{"formula": "rhombohedral TlLuSe2", "sg": "R-3m, #166", "xc": "GGA-PBEsol", "volume [A^3/atom]": 26.7}
{"formula": "SrPd2P2", "sg": "Fmmm", "xc": "GGA-PBEsol", "volume [A^3/atom]": 17.2, "experimental value": "SrPd2P2 (I4/mmm): volume = 17.48 Å³/atom (diffraction)"}
{"formula": "B1 KF", "xc": "GGA-PBEsol", "volume [A^3/atom]": 18.7, "experimental value": "volume = 19.11 Å³/atom (diffraction)"}
{"formula": "B2 CuPd", "sg": "Pm-3m, #221", "case": "+1% strain applied along the [110] axis", "xc": "MEAM (force field)", "volume [A^3/atom]": 12.7, "experimental value": "unstrained CuPd (Pm-3m): volume = 13.34 Å³/atom (diffraction)"}
{"formula": "cubic LaAg", "sg": "Pm-3m, #221", "xc": "r²SCAN", "volume [A^3/atom]": 27.8, "experimental value": "volume = 26.58 Å³/atom (diffraction)"}
{"formula": "hexagonal MoP", "case": "under biaxial strain of +1.5% in the (10-10) plane", "xc": "r²SCAN", "volume [A^3/atom]": 14.7, "experimental value": "unstrained MoP (P-6m2): volume = 14.35 Å³/atom (diffraction)"}
{"formula": "hcp Cd", "xc": "r²SCAN+D3(BJ)", "volume [A^3/atom]": 20.9, "experimental value": "volume = 21.59 Å³/atom (diffraction)"}
{"formula": "tetragonal B3N2Sb", "sg": "I-4m2, #119", "xc": "GGA-PBEsol", "volume [A^3/atom]": 9.7}
{"formula": "orthorhombic In2CuAg", "sg": "Pmm2, #25", "xc": "GGA-PBEsol", "volume [A^3/atom]": 18.6}
{"formula": "B2 IrAl", "sg": "Pm-3m", "xc": "GGA-PBE", "volume [A^3/atom]": 13.7}
{"formula": "cubic Ir2Sb", "sg": "Fm-3m, #225", "xc": "MACE-MPA-0 (machine-learned potential)", "volume [A^3/atom]": 18.3}
{"formula": "rock-salt SrO", "sg": "Fm-3m", "xc": "GGA-PBEsol", "volume [A^3/atom]": 16.9, "experimental value": "volume = 17.01 Å³/atom (diffraction)"}
{"formula": "anti-CdI2-type Ta2C", "case": "under an applied pressure of 3 GPa", "xc": "rev-vdW-DF2", "volume [A^3/atom]": 13.6, "experimental value": "Ta2C (P-3m1) at ambient pressure: volume = 13.77 Å³/atom (293 K, diffraction)"}
{"formula": "cubic Rb", "sg": "Im-3m, #229", "case": "under biaxial strain of +0.8% in the (111) plane", "xc": "GGA-PBEsol", "volume [A^3/atom]": 87.4, "experimental value": "unstrained Rb (Im-3m): volume = 88.23 Å³/atom (77 K, diffraction)"}
{"formula": "rock-salt ScN", "xc": "DFT-LDA", "volume [A^3/atom]": 10.9, "experimental value": "volume = 11.39 Å³/atom (diffraction)"}
{"formula": "BeTe", "sg": "F-43m", "xc": "GGA-PBEsol", "volume [A^3/atom]": 22.0}
{"formula": "alpha-CsHF2", "sg": "I4/mcm, #140", "xc": "PET-MAD-S 1.6 (machine-learned potential)", "volume [A^3/atom]": 18.1}
{"formula": "chernovite-(Y) (YAsO4)", "xc": "GGA-PBE", "volume [A^3/atom]": 13.5, "experimental value": "volume = 12.40 Å³/atom (diffraction)"}
{"formula": "zinc-blende GaAs", "case": "+3% strain applied along the [001] axis", "xc": "GGA-PBEsol", "volume [A^3/atom]": 23.3, "experimental value": "unstrained GaAs (F-43m): volume = 22.59 Å³/atom (diffraction)"}
{"formula": "HfNb3C4", "sg": "Pm-3m", "xc": "GGA-PBE", "volume [A^3/atom]": 11.5}
{"formula": "rhombohedral InBPSb", "sg": "R3m, #160", "xc": "vdW-DF-C09", "volume [A^3/atom]": 22.1}
{"formula": "rhombohedral GaCuSe2", "sg": "R-3m, #166", "xc": "MACE-MPA-0 (machine-learned potential)", "volume [A^3/atom]": 23.4, "experimental value": "GaCuSe2 (I-42d): volume = 21.76 Å³/atom (293 K, diffraction)"}
{"formula": "zinc-blende AlP", "xc": "GGA-PBEsol", "volume [A^3/atom]": 20.4}
{"formula": "tetragonal VTiC2", "sg": "P4/mmm, #123", "xc": "PET-OMat-S (machine-learned potential)", "volume [A^3/atom]": 9.6}
{"formula": "rhombohedral GaInN2", "sg": "R-3m, #166", "case": "+3% strain applied along the [0001] axis", "xc": "SevenNet-l3i5 (machine-learned potential)", "volume [A^3/atom]": 11.6}
{"formula": "rhombohedral Ba2N", "sg": "R-3m, #166", "case": "under biaxial strain of +2% in the (0001) plane", "xc": "optB88-vdW", "volume [A^3/atom]": 34.3, "experimental value": "unstrained Ba2N (R-3m): volume = 35.03 Å³/atom (293 K, diffraction)"}
{"formula": "WGeTa", "sg": "I4mm", "xc": "GGA-PBEsol", "volume [A^3/atom]": 15.9}
{"formula": "cubic LiPt7", "sg": "Fm-3m, #225", "xc": "GFN1-xTB (tight binding)", "volume [A^3/atom]": 15.6, "experimental value": "volume = 14.41 Å³/atom (diffraction)"}
{"formula": "trigonal VTiCN", "sg": "P3m1, #156", "xc": "GGA-PBEsol", "volume [A^3/atom]": 9.1}
{"formula": "beta-LiAl", "sg": "Fd-3m", "xc": "PBE+D4", "volume [A^3/atom]": 15.5}
{"formula": "Na3As-type Na3Sb", "case": "under biaxial strain of -1% in the (0001) plane", "xc": "PET-OMat-S (machine-learned potential)", "volume [A^3/atom]": 29.4, "experimental value": "unstrained Na3Sb (P63/mmc): volume = 29.48 Å³/atom (diffraction)"}
{"formula": "trigonal CuAuGe2", "sg": "P-3m1, #164", "xc": "PET-MAD-S 1.6 (machine-learned potential)", "volume [A^3/atom]": 17.3}